DFT results

When PdRh (P-3m1) is calculated with LDA, the volume is 14 Å³ per atom.
We ran r2SCAN on Sn3Zn (I4/mmm) and found that its volume is 24 Å³ per atom.
We ran LDA on NiLiBr4 (I-4) and found that its volume is 25 Å³ per atom.
We ran HSE06 on ordered Ba0.25Sr0.75Si0.25Ge0.75 (Pmm2) and found that its volume is 30 Å³ per atom.
We ran r2SCAN on BiInCu (P63mc) and found that its volume is 24 Å³ per atom.
When β-Ge3N4 (P63/m) (at 5 GPa) is calculated with optB88-vdW, the volume is 12 Å³ per atom.
When Ba2TaO4 (I4/mmm) (at 2 GPa) is calculated with optB88-vdW, the volume is 16 Å³ per atom.
We ran r2SCAN on Mo (Fd-3m) and found that its volume is 16 Å³ per atom. Experimentally, Mo (Im-3m) has a volume of 15.59 Å³/atom (diffraction).
When Zn2BaP2 (P-3m1) is calculated with PET-OMat-S (machine-learned potential), the volume is 23 Å³ per atom. When Zn2BaP2 (I4/mmm) is measured, the volume is 21.37 Å³/atom (diffraction).
When Sn2CaTe3 (Immm) is calculated with r2SCAN, the volume is 33 Å³ per atom.
We ran LDA on L11 PdPt and found that its volume is 14 Å³ per atom.
When GaIn2Sb3 (P3m1) is calculated with PBEsol, the volume is 33 Å³ per atom.
When TiAu4 (I4/m) (+1.5% uniaxial strain along [100]) is calculated with r2SCAN, the volume is 17 Å³ per atom.
When Cr2FeS4 (C2/m) ((001) in-plane biaxial strain of -0.8%) is calculated with HSE06, the volume is 13 Å³ per atom. Experiment gives unstrained Cr2FeS4 (Fd-3m) a volume of 17.85 Å³/atom (diffraction).
We ran HSE06 on AgRbCsSb (Ama2) and found that its volume is 41 Å³ per atom.
When Cr5Te (Cmmm) (P = 8 GPa) is calculated with rMS-RPBEl, the volume is 12 Å³ per atom.